{"formula": "FeTlCl6", "sg": "R-3, #148", "xc": "MS0", "formation energy [eV/atom]": -0.71}
{"formula": "SnMoV2", "sg": "Ama2, #40", "xc": "DFT-PBEsol", "formation energy [eV/atom]": -0.14}
{"formula": "GaCo2Fe2", "sg": "R-3m, #166", "xc": "DFT-HSE06", "remark": "doubtful: it includes the strain energy of another functional's geometry", "formation energy [eV/atom]": -0.23}
{"formula": "Zn17La2", "sg": "R-3m, #166", "expt.": "formation enthalpy = -473 kJ/mol (give or take 0.036, at 298 K, by solution calorimetry in tin)", "xc": "PET-OMat-S (machine-learned potential)", "formation energy [eV/atom]": -0.27}
{"formula": "PdCoTi6", "sg": "I4/mmm, #139", "xc": "r2SCAN+rVV10", "formation energy [eV/atom]": -0.20}
{"formula": "Au2CO3", "sg": "P21/m", "xc": "GAM", "remark": "doubtful: it includes the strain energy of another functional's geometry", "formation energy [eV/atom]": -0.46}
{"formula": "VSrS3", "sg": "Cmc2_1, #36", "xc": "SevenNet-0 (machine-learned potential)", "formation energy [eV/atom]": -1.29}
{"formula": "ScCsTe2", "sg": "Ama2, #40", "xc": "DFT-HSE06", "formation energy [eV/atom]": -1.35}
{"formula": "tungsten diarsenide", "sg": "Cmc2_1, #36", "xc": "DFT-r2SCAN", "formation energy [eV/atom]": -0.02}
{"formula": "In5Ti4Zn", "sg": "P4/mmm, #123", "xc": "vdW-DF3-opt2", "formation energy [eV/atom]": -0.08}
{"formula": "C10H8Br2I2Sb2Pt", "sg": "P-1, #2", "xc": "DFT (LDA)", "remark": "doubtful: it includes the strain energy of another functional's geometry", "formation energy [eV/atom]": 0.16}
{"formula": "AlNiTcTi", "sg": "F-43m, #216", "xc": "DFT-r2SCAN", "formation energy [eV/atom]": -0.60}